- wurtzite magnesium telluride, +0.8% uniaxial strain along [0001]: PBE static dielectric constant 8.0 [measured: unstrained MgTe (β, wurtzite, P63mc): static permittivity = 6.1]
- TaW2MoSe8 (tantalum tungsten molybdenum selenide) (P3m1, no. 156), -3.6% biaxial strain in the (0001) plane: PBE+D3(BJ) strain normal to the (0001) plane 1.423 %
- Fe2CoNi2 (I4mm): WC calculated band gap 0.00 eV
- spinel cadmium thiochromite, -1% biaxial strain in the (001) plane: PET-OMat-S (machine-learned potential) lowest optical phonon at the zone centre (negative if imaginary) 88.62 cm⁻¹
- intermetallic NbW2Mo3 (C2/m, no. 12), +1.6% biaxial strain in the (010) plane, other dimensions held: r2SCAN mean distance to the nearest neighbour 2.768 Å, shortest distance from W to its first shell of neighbours 2.753 Å, longest distance from W to its first shell of neighbours 2.801 Å
- In8P3As5 (Pm, no. 6), Pm order with 42% unlike pairs: HSE06 calculated band gap 0.72 eV
- palladium monoselenide (F-43m, no. 216): PBE (remark: doubtful: it includes the strain energy of another functional's geometry) formation energy -0.04 eV/atom
- C15 NaPt2 (Fd-3m, no. 227): PBEsol bulk modulus 142 GPa
- TaWC2 (C2/m), +3% shear strain between [001] and [010]: MACE-MPA-0 (machine-learned potential) energy relative to the unstrained cell 3.805 meV/atom, shear stress 3.763 GPa
- Cs3RbPt2Cl12 (P-4m2), +4.5% shear strain between [001] and [100]: PBE (remark: doubtful) electron effective mass 1.00 m_e
- Hf2GeSiO8 (I-4m2, no. 119): PET-OMAD-S (machine-learned potential) volume 11.1 Å³/atom
- Hf2Ti2CN3 (Pmm2, no. 25): MACE-MPA-0 (machine-learned potential) formation energy -1.60 eV/atom
- RuPtInSb (ruthenium platinum indium antimonide) (Cm, no. 8), +1.2% biaxial strain in the (001) plane: PBE calculated band gap 0.00 eV
- CuS2 (Pa-3), -3% uniaxial strain along [111]: r2SCAN lattice constant a 5.759 Å, density 4.445 g/cm³, mean distance to the nearest neighbour 2.149 Å, shortest distance from Cu to its first shell of neighbours 2.424 Å, longest distance from Cu to its first shell of neighbours 2.460 Å, mean transverse strain 0.824 % [measured: unstrained CuS2 (Pa-3): a = 5.789 Å (diffraction); unstrained CuS2 (pyrite type, Pa-3): density = 4.24 g/cm³]
- In4P3As (Cm, no. 8): PET-OMAD-S (machine-learned potential) (remark: without LO-TO splitting) highest zone-center phonon 328 cm-1
- CoNi4Si10 (cobalt nickel silicide) (C2/m, no. 12), -1.5% uniaxial strain along [010]: PBE density of states within about 0.4 eV of the Fermi level 0.239 states/eV per atom, energy relative to the unstrained cell 1.765 meV/atom, uniaxial stress, positive in tension -2.704 GPa
- MgGa5P4 (magnesium gallium phosphide) (R3m, no. 160): LDA density 3.949 g/cm³, mean distance to the nearest neighbour 2.349 Å, lattice constant a 3.759 Å, lattice constant c 51.21 Å, mean distance from the Mg site to its 4 nearest neighbours 2.778 Å
- Ce3HfO8 (cerium hafnium oxide) (C2/m, no. 12): PBEsol shear modulus (Hill average) 85.15 GPa, Young's modulus (Hill average) 224.6 GPa, Poisson's ratio (Hill average) 0.319, longitudinal speed of sound in a polycrystal 6.306 km/s, transverse speed of sound in a polycrystal 3.252 km/s
- BaPbZr2O6 (barium lead zirconium oxide) (I4mm, no. 107), +1.6% biaxial strain in the (001) plane, other dimensions held: PBEsol energy relative to the unstrained cell 7.187 meV/atom, mean in-plane stress, positive in tension 5.217 GPa
- Na2LiAs3S6 (P2/m, no. 10): PBE density 3.504 g/cm³, mean distance to the nearest neighbour 2.528 Å, lattice constant a 6.413 Å, lattice constant b 3.767 Å, lattice constant c 9.229 Å, β of the conventional cell 92.34 °
- WMoSe2Te2 (P-6m2, no. 187), -0.75% biaxial strain in the (0001) plane: PBE+D3(BJ) (remark: doubtful) electron effective mass 0.43 m_e
- HfSi2N4 (Cc, no. 9): SevenNet-l3i5 (machine-learned potential) volume 10.9 Å³/atom
- ZnSiN2 (P-6m2), at 6 GPa: r2SCAN+rVV10 lattice constant a 3.136 Å, lattice constant c 5.146 Å, density 4.603 g/cm³, mean distance to the nearest neighbour 1.811 Å, shortest distance from Si to its first shell of neighbours 1.811 Å, longest distance from Si to its first shell of neighbours 1.811 Å
- zinc(II) sulfide (P6_3mc, no. 186), -0.8% biaxial strain in the (11-20) plane: PET-OMAD-S (machine-learned potential) volume 19.0 Å³/atom [measured: unstrained ZnS (16-layer polytype, P63mc): volume = 19.78 Å³/atom (diffraction)]
- KH2PO3Te (Cm, no. 8): r2SCAN (remark: doubtful: it includes the strain energy of another functional's geometry) formation energy -1.44 eV/atom
- tetragonal perovskite potassium metaniobate, +2.25% biaxial strain in the (001) plane, other dimensions held: LDA mean distance to the nearest neighbour 2.123 Å, shortest distance from Nb to its first shell of neighbours 1.889 Å, longest distance from Nb to its first shell of neighbours 2.103 Å
- TiMoGe (titanium molybdenum germanide) (P3m1, no. 156): TPSS density of states within about 0.2 eV of the Fermi level 0.705 states/eV per atom, mean Fermi velocity 2.311 10⁵ m/s
- NaLiTa2O6 (sodium lithium tantalum oxide) (Cmmm, no. 65): PBE formation energy -2.63 eV/atom
- MnZnAsBr (P3m1, no. 156), at 4 GPa: PW91 density of states within about 0.2 eV of the Fermi level 0.480 states/eV per atom, mean Fermi velocity 3.627 10⁵ m/s, spin polarisation near the Fermi level -34.28 %, largest spin moment on one atom 3.806 μB
- Ga4PN3 (P-43m, no. 215): PBEsol bulk modulus 147 GPa
- CuCdSn2O6 (copper cadmium tin oxide) (R3, no. 146): MACE-MPA-0 (machine-learned potential) volume 12.6 Å³/atom
- intermetallic AgCu (P3m1, no. 156), -1.5% biaxial strain in the (11-20) plane: PBEsol calculated band gap 0.00 eV